Computed values

r2SCAN gives InMo₃N₅ in Cm, no. 8 a largest atomic magnetic moment of 0.34 μB, a saturation magnetisation μ_0M_s of 0.00 T, a Fermi-level spin polarization magnitude of 0.00 % and a magnetic energy difference ΔE = E_other − EFM (lowest-energy other order) of -6 meV per magnetic atom.
r2SCAN predicts that InO₆RhV in P1̄, no. 2 (remark: the magnetic order is undecided) has a largest atomic magnetic moment of 0.45 μB, a saturation magnetisation μ_0M_s of 0.10 T and a magnetic energy difference ΔE = E_other − EFM (lowest-energy other order) of 0.0 meV per magnetic atom.
r2SCAN gives CrGe₄ in Cmmm, no. 65 a largest atomic magnetic moment of 2.17 μB, a saturation magnetisation μ_0M_s of 0.00 T, a Fermi-level spin polarization magnitude of 0.00 % and a magnetic energy difference ΔE = E_other − EFM (lowest-energy other order) of -18 meV per magnetic atom.
r²SCAN+U+rVV10 predicts that F₇FeRe in P1̄, no. 2 has a largest atomic magnetic moment of 4.05 μB, a saturation magnetisation μ_0M_s of 0.00 T and a magnetic energy difference ΔE = E_other − EFM (lowest-energy other order) of -96 meV per magnetic atom.
PBEsol predicts that Be₃Co₄Rh₅ in P4/mmm, no. 123 (remark: the magnetic order is undecided) has a largest atomic magnetic moment of 1.84 μB, a saturation magnetisation μ_0M_s of 0.00 T, a Fermi-level spin polarization magnitude of 0.00 % and a magnetic energy difference ΔE = E_other − EFM (lowest-energy other order) of -2 meV per magnetic atom.
r2SCAN gives Sc₂Cr₃O₁₂ (scandium(III) chromate) in P3̄, no. 147 (remark: the magnetic order is undecided) a largest atomic magnetic moment of 2.14 μB, a saturation magnetisation μ_0M_s of 0.04 T, a Fermi-level spin polarization magnitude of 68 % and a magnetic energy difference ΔE = E_other − EFM (lowest-energy other order) of -1 meV per magnetic atom.
r2SCAN gives La2MnCd2P4 in P63/mmc a largest atomic magnetic moment of 4.14 μB, a saturation magnetisation μ_0M_s of 0.00 T and a magnetic energy difference ΔE = E_other − EFM (lowest-energy other order) of -64 meV per magnetic atom.
r2SCAN gives GaGeMn₂ in I4/mmm, no. 139 a largest atomic magnetic moment of 3.71 μB, a saturation magnetisation μ_0M_s of 0.00 T, a Fermi-level spin polarization magnitude of 0.00 % and a magnetic energy difference ΔE = E_other − EFM (lowest-energy other order) of -130 meV per magnetic atom.
r²SCAN+rVV10 predicts that NbNi3Se5 in P21/m has a largest atomic magnetic moment of 1.08 μB, a saturation magnetisation μ_0M_s of 0.03 T and a Fermi-level spin polarization magnitude of 31 %.
r2SCAN predicts that Nd₂O₁₀V₃ in I4/mmm, no. 139 (remark: 4f moments left out; the magnetic order is undecided) has a largest atomic magnetic moment of 0.48 μB, a saturation magnetisation μ_0M_s of 0.04 T, a Fermi-level spin polarization magnitude of 80 % and a magnetic energy difference ΔE = E_other − EFM (lowest-energy other order) of 1 meV per magnetic atom.
r²SCAN+U gives Al3MoO6 in R3 a largest atomic magnetic moment of 1.73 μB, a saturation magnetisation μ_0M_s of 0.00 T and a magnetic energy difference ΔE = E_other − EFM (lowest-energy other order) of -3 meV per magnetic atom.
r2SCAN gives BFe₆Ge₂ in P6̄2m, no. 189 a largest atomic magnetic moment of 2.51 μB, a saturation magnetisation μ_0M_s of 1.56 T, a Fermi-level spin polarization magnitude of 72 % and a magnetic energy difference ΔE = E_other − EFM (lowest-energy other order) of 38 meV per magnetic atom.
r²SCAN+rVV10 gives CoTe₂ (cobalt ditelluride) in Pbca, no. 61 a largest atomic magnetic moment of 1.14 μB, a saturation magnetisation μ_0M_s of 0.18 T, a Fermi-level spin polarization magnitude of 100 % and a magnetic energy difference ΔE = E_other − EFM (lowest-energy other order) of 32 meV per magnetic atom.
r2SCAN predicts that Li10Rh2H7 in Pmm2 (remark: the magnetic order is undecided) has a largest atomic magnetic moment of 0.33 μB, a saturation magnetisation μ_0M_s of 0.00 T, a Fermi-level spin polarization magnitude of 0.00 % and a magnetic energy difference ΔE = E_other − EFM (lowest-energy other order) of -1.5 meV per magnetic atom.
PBEsol predicts that B₂Fe₅V₁₂ in Cmmm, no. 65 (remark: the magnetic order is undecided) has a largest atomic magnetic moment of 0.95 μB, a saturation magnetisation μ_0M_s of 0.11 T, a Fermi-level spin polarization magnitude of 32 % and a magnetic energy difference ΔE = E_other − EFM (lowest-energy other order) of 0.0 meV per magnetic atom.
r²SCAN+rVV10 gives Cd₂Fe₂Mg₅S₁₀ in P3̄m1, no. 164 a largest atomic magnetic moment of 3.40 μB, a saturation magnetisation μ_0M_s of 0.00 T and a magnetic energy difference ΔE = E_other − EFM (lowest-energy other order) of -376 meV per magnetic atom.
r2SCAN predicts that Cu₄MnSn in F4̄3m, no. 216 has a largest atomic magnetic moment of 4.25 μB, a saturation magnetisation μ_0M_s of 0.00 T, a Fermi-level spin polarization magnitude of 0.00 % and a magnetic energy difference ΔE = E_other − EFM (lowest-energy other order) of -54 meV per magnetic atom. Experiment gives it an ordered moment of 4.7 μB (for Mn, at 22 K, by neutron diffraction).
r²SCAN+U gives O₄VW in I4₁md, no. 109 a largest atomic magnetic moment of 1.60 μB, a saturation magnetisation μ_0M_s of 0.53 T, a Fermi-level spin polarization magnitude of 100 % and a magnetic energy difference ΔE = E_other − EFM (lowest-energy other order) of 36.3 meV per magnetic atom.
r2SCAN gives PdRuMoO6 in P-1 (remark: the magnetic order is undecided) a largest atomic magnetic moment of 1.03 μB, a saturation magnetisation μ_0M_s of 0.11 T, a Fermi-level spin polarization magnitude of 99 % and a magnetic energy difference ΔE = E_other − EFM (lowest-energy other order) of -3 meV per magnetic atom.
r2SCAN gives Cs3Mn3GaAsF9 in P2 a largest atomic magnetic moment of 4.27 μB, a saturation magnetisation μ_0M_s of 0.00 T and a magnetic energy difference ΔE = E_other − EFM (lowest-energy other order) of -28 meV per magnetic atom.
r2SCAN gives CrRhV₄ in P4̄m2, no. 115 a largest atomic magnetic moment of 1.69 μB, a saturation magnetisation μ_0M_s of 0.00 T, a Fermi-level spin polarization magnitude of 0.00 % and a magnetic energy difference ΔE = E_other − EFM (lowest-energy other order) of -58 meV per magnetic atom.
r²SCAN+U predicts that Mg₂MoO₄ in Fd3̄m, no. 227 has a largest atomic magnetic moment of 1.03 μB, a saturation magnetisation μ_0M_s of 0.00 T and a magnetic energy difference ΔE = E_other − EFM (lowest-energy other order) of -1 meV per magnetic atom.
r²SCAN+rVV10 gives As₃Mn₇ in P6₃mc, no. 186 a largest atomic magnetic moment of 3.79 μB, a saturation magnetisation μ_0M_s of 0.00 T, a Fermi-level spin polarization magnitude of 0.00 % and a magnetic energy difference ΔE = E_other − EFM (lowest-energy other order) of -56 meV per magnetic atom.
HSE06 gives CoFe₃K₃O₈ in P1, no. 1 a largest atomic magnetic moment of 3.85 μB and a saturation magnetisation μ_0M_s of 0.91 T.